Crystal  Space group  Case  Method  Remark  Result  experimental value
monoclinic SrIn2I4  C2/m  at 4 GPa  PBEsol  without LO-TO splitting  top optical phonon 150 cm-1  -
hexagonal SrCu2Al9  P6/mmm  -  WC  -  density of states within about 0.4 eV of the Fermi level 0.407 states/eV per atom  -
triclinic Nb2O5  P-1  lattice fixed to that of V2O5  rev-vdW-DF2  -  calculated band gap 2.8 eV  unstrained Nb2O5 (orthorhombic, Pbam): band gap 3.5 eV
In4As3Bi  Amm2  -  r2SCAN  -  lowest optical phonon at the zone centre (negative if imaginary) 25.15 cm⁻¹  -
SnGeSTe  Pm  +1% biaxial strain in the (100) plane  PBEsol  -  lowest optical phonon at the zone centre (negative if imaginary) 54.24 cm⁻¹  -
monoclinic Lu2SiO5  C2/c  -  r2SCAN+rVV10  -  volume 11 Å³/atom  Lu2SiO5 (P21/c): volume 12.04 Å³/atom (diffraction)
trigonal TiVW  P3m1  -  HSE06  -  calculated band gap 0.0 eV  -
rhombohedral Al7NAs6  R3  -  r2SCAN+D3(BJ)-ATM  -  calculated smallest direct gap 1.905 eV  -
cubic Ba2TiMnO6  Fm-3m  lattice fixed to that of Ba2ZrMnO6  PBEsol  without LO-TO splitting  top optical phonon 630 cm-1  -
MoRh2Zn  I4/mmm  -  HSE06  -  density of states within about 0.2 eV of the Fermi level 0.399 states/eV per atom; mean Fermi velocity 4.202 10⁵ m/s  -
Cs2HgTe2  I4/mmm  -  PBEsol  -  energy of formation -0.7 eV/atom  -
CdZnSi2P4  I-4  -  r2SCAN  -  hole mass (harmonic mean over directions) 0.352 m_e  -
VFeIrPt  Pmmm  -  RPA@PBEsol  doubtful: it includes the strain energy of another functional's geometry  energy of formation -0.4 eV/atom  -
orthorhombic SnGe2Si5  Pmm2  (100) biaxial strain, ε = -2.4%  r2SCAN  -  longest distance from Ge to its first shell of neighbours 2.402 Å; strain normal to the (100) plane 1.306 %  -
Sr2CuO3  Immm  +2.4% biaxial strain in the (001) plane  LAK  -  density of states within about 0.2 eV of the Fermi level 0.113 states/eV per atom  -
tetragonal MgAl2Se4  I422  -  TASK  -  hole mass (harmonic mean over directions) 0.773 m_e  -
HgZnSe2  P63mc  -  mBJ  -  calculated band gap 1.0 eV  -
monoclinic Hf2TiNbN4  P2/m  -  r2SCAN+SOC  -  density of states within about 0.2 eV of the Fermi level 0.382 states/eV per atom  -
VInO2  R-3m  -  LDA  doubtful  energy of formation -2.0 eV/atom  -
orthorhombic HfTiW  Imma  -  PBEsol  without LO-TO splitting  top optical phonon 330 cm-1  -
VPd3Se4  P-43m  -  r2SCAN  -  density of states within about 0.2 eV of the Fermi level 1.042 states/eV per atom; elastic constant C11 51.91 GPa; elastic constant C12 25.68 GPa; elastic constant C44 -7.12 GPa  -
orthorhombic BeZnTeSe  Pmc2_1  -  PBEsol  -  static permittivity 10  -
monoclinic Cs2Na2Cd2Te3Se  C2  -  PET-OMAD-S (machine-learned potential)  without LO-TO splitting  top optical phonon 226 cm-1  -
orthorhombic TaNb2Cr2Mo  Cmmm  (010) biaxial strain, ε = -1.2%  PBEsol  -  density of states within about 0.2 eV of the Fermi level 0.758 states/eV per atom; energy relative to the unstrained cell 4.903 meV/atom; mean in-plane stress, positive in tension -4.330 GPa  -